| Crystal | Symmetry | System | Functional | Remark | Result | experiment |
|---|---|---|---|---|---|---|
| Cu₂FeI₄ | I4̄2m | - | HSE03 | - | computed band gap E_g 2.3 eV | - |
| Co₂B | I4/mcm | biaxially strained by +0.8% in the (001) plane | PBEsol | - | net magnetic moment μ 0.6 μB/atom | unstrained Co2B (I4/mcm): saturation moment per atom = 0.5222 μB (single crystal, easy-axis spontaneous magnetization from Arrott-Belov plots) |
| Pd₂In₃ | P3̄m1 | biaxially strained by -0.8% in the (0001) plane | optB86b-vdW | doubtful: the k-mesh, or the interpolation on it, may be too coarse | elastic strain energy 1.301 meV per atom; average of the two in-plane principal stresses (tension taken as positive) -1.288 GPa | - |
| Nb₃Ni₂ | I4/mmm | - | MACE-MPA-0 (machine-learned potential) | - | mean atomic volume 15 A^3/atom | - |
| SnTi₂S₆ | C2/m | lattice fixed to that of SnTi₂Se₆ | HSE06 | - | computed band gap E_g 1.4 eV | - |
| MgPbSn₂Te₄ | P2/m | (001)-plane biaxial strain: +4.5%, cell clamped out of plane | PBEsol | without LO-TO splitting | maximum zone-center phonon frequency (no LO-TO splitting) 142 cm-1 | - |
| L12 TiIr₃ | - | - | BEEF-vdW | - | ΔH_f -0.7 eV/atom | - |
| Cs₂InScS₄ | P3̄m1 | - | PET-MAD-S 1.6 (machine-learned potential) | - | minimum optical phonon frequency ω_min at the Γ point (imaginary modes negative) 43.50 cm-1 | - |